Calculated properties

| Compound | Symmetry | System | Method | Remark | Result | experiment |
|---|---|---|---|---|---|---|
| Sr₄MnO₅ | Pmn2₁, #31 | - | r²SCAN+U | - | largest atomic magnetic moment 3.97 μB; μ_0M 0.00 T; FM stabilisation energy against the most favourable competing order -80 meV per magnetic atom | - |
| Cs₂TiF₆ | P3̄m1, #164 | - | DFT (PBE) | - | calculated E_g^dir 4.93 eV | - |
| SrMn₂H₆ | Imma, #74 | - | r2SCAN meta-GGA | - | magnetic moment per atom 0.00 μB/atom | - |
| NpTiO₅ | P222₁, #17 | - | r²SCAN+rVV10 | - | magnetic moment per atom 0.00 μB/atom | - |
| BaZn5 | Cmcm | - | r2SCAN meta-GGA | - | shear modulus 34 GPa; Young modulus 84 GPa | - |
| ScV₄N₅ | R3̄m, #166 | - | r2SCAN meta-GGA | - | cell volume per atom 8.9 Å^3/atom | - |
| Hf₄AsTe₃ | P6̄m2, #187 | - | r2SCAN meta-GGA | - | ΔH_f -0.84 eV atom⁻¹ | - |
| NaTiCl5 | P1 | - | r²SCAN+U | - | calculated electronic band gap 2.63 eV | - |
| PdSbTe | P2₁3, #198 | - | DFT (PBE) | - | crystal density 8.07 g/cm^3; energy above the lowest-energy combination of other phases -30 meV per atom; E_coh 3.30 eV atom⁻¹; total DOS at the Fermi energy 0.47 per eV per atom | - |
| Sr₂CoIrO₆ | C2/m, #12 | transition: Curie | PBE force theorem | - | Curie–Weiss temperature from the magnetic force theorem -424 K | - |
| KFePdF₆ | F4̄3m, #216 | - | r²SCAN linear response | - | magnon band width W_mag (linear-response method) 240 meV; Curie-Weiss temperature from linear response -428 K; linear-response spin-wave stiffness constant 841 meV Å²; mean-field Curie temperature from linear-response theory 757 K | - |
| RbTlSe₂ | R3̄m, #166 | - | r²SCAN+rVV10 | - | cell volume per atom 30.0 Å^3/atom | - |
| Tl₂HfF₆ | P6̄2m, #189 | - | HSE06 hybrid DFT | - | calculated electronic band gap 3.90 eV | - |
| CsSr2Br4Cl | I4/mcm | - | HSE06 hybrid DFT | - | calculated E_g^dir 5.96 eV | - |
| BaCu₂As₂ | I4/mmm, #139 | - | DFT (PBEsol) | - | cell volume per atom 19.8 Å^3/atom | - |
| PrSbTe | I4/mmm, #139 | - | DFT (PBE) | 4f moments left out | magnetic moment per atom 0.00 μB/atom | - |
| ZnTiN₂ | Pna2₁, #33 | - | r2SCAN meta-GGA | - | cell volume per atom 12.0 Å^3/atom | - |
| Y2Cr3O12 | R3 | - | r²SCAN+U | - | cell volume per atom 16.3 Å^3/atom | - |
| CdAsO2Cl | P21 | - | HSE06+D3 | - | magnetic moment per atom 0.00 μB/atom | - |
| Cr3AlB2 | Pmm2 | - | r2SCAN meta-GGA | - | magnetic moment per atom 0.00 μB/atom | - |
| LiInO2 | I41/amd | - | r²SCANh | - | cell volume per atom 10.8 Å^3/atom | - |
| Na₃LuI₆ | C2, #5 | - | HSE06 hybrid DFT | - | calculated E_g^dir 4.61 eV | - |
| Cs₂CdTcCl₆ | Fm3̄m, #225 | - | r²SCAN+rVV10 | - | magnetic moment per atom 0.00 μB/atom | - |
| rutile GeO₂ | P4₂/mnm, #136 | - | HSE06 hybrid DFT | - | cell volume per atom 9.3 Å^3/atom | volume = 9.23 Å³/atom (diffraction) |